Within SevenNet-l3i5 (machine-learned potential), TlGaF6 (space group R-3) (on the lattice of InGaF6) is found to have a bulk modulus K of 32 GPa.
Within DFT-PBEsol, orthorhombic zirconium hafnium oxide Zr3HfO8 (space group Pmm2, no. 25) (shear strain of +1.5% between the [100] and [010] directions) is found to have a computed direct gap Eg,dir of 4.130 eV.
Within HSE06+BSE, Zn2SiO4 (space group I-42d) (at 2.5 GPa) is found to have a BSE refractive index at 589 nm of 1.855. Measurements on Zn2SiO4 (willemite, R-3) at ambient pressure find a refractive index of 1.691 (at 589 nm).
rhombohedral NpO2F2 (space group R-3m, no. 166) (+1% axial strain in the [11-20] direction) was studied in rVV10, where its largest atomic spin magnetic moment equals 0.785 μB, its total energy per atom referenced to zero strain equals 0.587 meV atom⁻¹ and its uniaxial tensile stress (negative in compression) equals 1.218 GPa.
Within N12, orthorhombic chromium tantalum molybdenum carbide Cr2TaMoC4 (space group Pmm2, no. 25) (remark: doubtful: it includes the strain energy of another functional's geometry) is found to have a formation enthalpy of -0.1 eV atom⁻¹.
cubic scandium calcium tantalum oxide ScCa2TaO6 (space group Fm-3m, no. 225) was studied in DD-r2SCANH, where its computed direct gap Eg,dir equals 5.529 eV.
tetragonal Fe-Co-Pt-Ni compound Fe3CoPtNi (space group P4mm, no. 99) was studied in rMS-RPBEl (remark: doubtful: it includes the strain energy of another functional's geometry), where its formation enthalpy equals -0.1 eV atom⁻¹.
Within DFT (LDA), rhombohedral Co-Ag compound CoAg (space group R-3m, no. 166) (alternating spin-up and spin-down (0001) planes) is found to have a computed E_gap of 0.0 eV.
Within GAM, HgMg3S4 (space group R3m) is found to have a Debye temperature from elastic constants of 284.0 K.
Within HISS, monoclinic Fe-Pt-Co compound Fe4Pt3Co (space group C2/m, no. 12) is found to have a N(E) within ~0.2 eV of EF of 0.191 states/eV per atom, a spin polarisation near the Fermi level of -6.83 % and a largest atomic spin magnetic moment of 3.387 μB.
Cr2CN (space group Ama2) was studied in DFT (r2SCAN), where its N(E) within ~0.4 eV of EF equals 0.516 states/eV per atom and its energy relative to the P-6m2 ordering equals 7.247 meV atom⁻¹.
Within DFT (LDA), LaGa2 (space group P6/mmm) (-1% uniaxial strain along [1-100]) is found to have a volume per atom of 22 Å^3/atom. Measurements on unstrained LaGa2 (P6/mmm) find a volume of 23.79 Å³/atom (diffraction).
Within HSE06+D3, triclinic Sn6H16O4P2 (space group P-1, no. 2) ((100)-plane biaxial strain: +0.75%) is found to have an electron band mass of 0.59 m_0.
Within EAM (force field), orthorhombic Co-Pt compound CoPt3 (space group Pmmn, no. 59) (remark: without LO-TO splitting) is found to have a highest optical phonon frequency at Γ of 204 1/cm.
Fe3Au2 (space group P4/mmm) (on the lattice of Fe3Ni2) was studied in DFT-PBEsol, where its average distance from each atom to its closest neighbor equals 2.394 angstrom and its ⟨dNN⟩ (Au site, 12-fold coordination) equals 2.522 angstrom.
tetragonal Ba2TeSe2 (space group I4/mmm, no. 139) was studied in hybrid DFT (HSE06), where its absorption edge at α = 10 μm⁻¹ equals 2.718 eV, its reflectivity at 589 nm equals 23.47 %, its refractive index at a wavelength of 589 nm equals 2.880, its extinction coefficient k at 589 nm equals 0.000, its refractive index at a wavelength of 193 nm equals 1.912 and its extinction coefficient k at 193 nm equals 1.519.
Within HSE06+D3, orthorhombic indium aluminum selenide InAlSe3 (space group Cmc2_1, no. 36) is found to have a unit-cell parameter a of 3.919 angstrom, a b lattice parameter of 20.54 angstrom, a c of 6.427 angstrom, a calculated density of 4.862 g/cm^3, an average distance from each atom to its closest neighbor of 2.442 angstrom and a minimum first-shell distance around Al of 2.357 angstrom.
tetragonal Co-Fe-Al compound CoFeAl (space group I4mm, no. 107) was studied in AM05+SOC, where its net magnetization equals 1.1 μB per atom.
alpha-CF4 (space group C2/c) was studied in CHGNet 0.3.0+D3(BJ) (machine-learned potential), where its volume per atom equals 13 Å^3/atom. Measurements on CF4 (C2/c) find a volume of 13.32 Å³/atom (diffraction).
Within r2SCAN+D3(BJ), orthorhombic HgO (-1.6% axial strain in the [010] direction) is found to have an absorption edge at α = 10 μm⁻¹ of 2.817 eV, a reflectivity at 589 nm of 21.49 %, a refractive index at a wavelength of 589 nm of 2.703, an extinction coefficient k at 589 nm of 0.247, a refractive index at a wavelength of 193 nm of 1.836 and an extinction coefficient k at 193 nm of 1.108. In experiments on unstrained HgO (Pnma), the refractive index is 2.5 (293 K).
Within DFT (r2SCAN), Pd2AgCu2In (space group P-6m2) (at 16 GPa) is found to have a unit-cell parameter a of 4.251 angstrom, a c of 5.321 angstrom, a calculated density of 11.22 g/cm^3, an average distance from each atom to its closest neighbor of 2.522 angstrom, a minimum first-shell distance around In of 2.454 angstrom and a longest In–X distance (X = first-shell neighbor) of 2.792 angstrom.
2H-TaSe2 (space group P6_3/mmc, no. 194) (-2.4% axial strain in the [1-100] direction) was studied in rev-vdW-DF2, where its computed E_gap equals 0.0 eV. Measurements on unstrained TaSe2 (P63/mmc) find a band gap of 0 eV (a metal, no gap).
Within DFT-PBEsol, monoclinic BiCa2SbO6 (space group C2/m, no. 12) is found to have a formation enthalpy of -2.1 eV atom⁻¹.
Within PET-OMAD-S (machine-learned potential), hexagonal Ti-Ta compound Ti5Ta (space group P-62m, no. 189) is found to have a polycrystalline shear modulus in the Voigt-Reuss-Hill approximation of 53.65 GPa, a Young's modulus (Voigt–Reuss–Hill average) of 140.6 GPa, an elastic constant C11 of 200.0 GPa, an elastic constant C12 of 80.83 GPa, an elastic constant C13 of 83.85 GPa and an elastic constant C33 of 217.4 GPa.